Experiment gives unstrained SiO2 (phase not stated) a band gap of 9.0 eV (indirect). We ran HSE06@PBE on β-cristobalite SiO2 (space group I-42d) (-3% biaxial strain in the (001) plane) and found that its theoretical band gap is 7.89 eV.
As measured, unstrained KBiS2 (R-3m) has a band gap of 1.55 eV (powder, diffuse reflectance). We ran revPBE on potassium bismuth sulfide (KBiS2) (space group R-3m) (same cell size and shape as TlBiS2) and found that its theoretical band gap is 1.56 eV.
When Mo2Ti (space group I4/mmm) is calculated with PBEsol+SOC, the density of states within about 0.2 eV of the Fermi level is 0.774 states/eV per atom and the mean Fermi velocity is 4.989 10⁵ m/s.
When Ir (Fm-3m) is measured, the volume is 14.15 Å³/atom (diffraction). We ran PBE on fcc iridium (space group Fm-3m) and found that its volume is 14.5 Å³ per atom.
When AlGa2P2As (space group P3m1) is calculated with PBEsol, the formation energy is -0.41 eV per atom.
When TiSiC2 (space group P-4m2) is calculated with PBEsol, the volume is 11.7 Å³ per atom.
We ran PBEsol on AlScN2 (space group P4/mmm) and found that its lattice constant a is 3.034 Å, its lattice constant c is 4.311 Å, its density is 4.183 g/cm³, its mean distance to the nearest neighbour is 2.145 Å, its shortest distance from Sc to its first shell of neighbours is 2.145 Å and its longest distance from Sc to its first shell of neighbours is 2.155 Å.
We ran WC on AlTi2N (space group P6_3/mmc) (+1.2% (0001) biaxial strain) and found that its volume is 13.1 Å³ per atom.